Computed values

B2 VRu [Pm-3m, no. 221], -1% biaxial strain parallel to (001) by SevenNet-l3i5 (machine-learned potential) => average volume per atom 13.6 Å³/atom; vs expt.: unstrained VRu (Pm-3m): volume = 13.50 Å³/atom (diffraction)
Ba2GaSbO6 [P4/mmm, no. 123] by PET-OMAD-S (machine-learned potential) (remark: without LO-TO splitting) => top zone-centre optical mode 642 1/cm
GeSi2C2 [R3m, no. 160], at 0.5 gigapascals by GFN1-xTB (tight binding) (remark: doubtful: it relaxed to a cell whose proportions differ from the given one's by over 8%) => near-Fermi-level density of states (DOS, window half-width ≈ 0.2 eV) 0.331 states/eV per atom
ordered AlP0.75As0.25 [R3m, no. 160], sheared by +1.5% between the [0001] and [11-20] axes by PBE => lowest zone-center optical phonon frequency (negative if imaginary) 69.39 1/cm, one-third of the trace of the high-frequency dielectric tensor 8.466, long-wavelength refractive index n_∞ averaged over polarisation directions 2.910
orthorhombic zinc silicon nitride [Pna21, no. 33] by LDA => electron effective mass m* 0.36 m_e
B2NP [R3m, no. 160], -1% biaxial strain parallel to (0001) by PET-MAD-S 1.6 (machine-learned potential) => E(ε) − E(0) 2.748 meV/atom, direction-averaged in-plane stress σ_ip (positive for tension) -5.049 GPa
AgNO3 (lunar caustic) [R-3c, no. 167] by PBEsol => lowest zone-center optical phonon frequency (negative if imaginary) 17.85 1/cm, one-third of the trace of the high-frequency dielectric tensor 4.228, long-wavelength refractive index n_∞ averaged over polarisation directions 2.056; vs expt.: AgNO3 (Pbca): refractive index = 1.729 (at 589 nm)
LaBiGa2O6 [P4/mmm] by PBE => average volume per atom 11.9 Å³/atom
cubic BaFeO3, -0.5% biaxial strain parallel to (001) by PBE => magnetization M 0.70 μ_B/atom; vs expt.: unstrained BaFeO3 (cubic perovskite, Pm-3m): saturation moment per atom = 0.7 μB (powder, in a saturating field, magnetisation)
LaNdBi2 [R-3m, no. 166] by PBE => ΔE_f -0.99 eV per atom
TaMoRu3Co3 [P4mm, no. 99] by r²SCAN => average volume per atom 13.0 Å³/atom
Cr3S4-type triiron tetraselenide, ferromagnetic by r²SCAN => magnetization M 0.98 μ_B/atom; vs expt.: Fe3Se4 (C2/m): saturation moment per atom = 0.09857 μB (experimental value quoted from Adachi 1961)
TlCl [Pm-3m] by rSCAN => average volume per atom 28.1 Å³/atom; vs expt.: volume = 29.68 Å³/atom (diffraction)
Ga5AlAs5Sb [P3m1, no. 156] by MACE-MPA-0 (machine-learned potential) => average volume per atom 24.6 Å³/atom
β-trisilicon tetranitride, uniaxial [0001] strain of +0.75% by GFN1-xTB (tight binding) => average volume per atom 11.4 Å³/atom; vs expt.: unstrained Si3N4 (P63/m): volume = 10.39 Å³/atom (200 K, diffraction)
PtNi2 [I4/mmm, no. 139] by PBEsol => lowest zone-center optical phonon frequency (negative if imaginary) 144.4 1/cm